Benchmark for CsPO2F2 (Pnma)

Volume
- measured: 19.26 Å³/atom (diffraction)
- calculated, r2SCAN: 19.12 Å³/atom
- calculated, r2SCAN0: 18.98 Å³/atom
- calculated, PBE0: 20.76 Å³/atom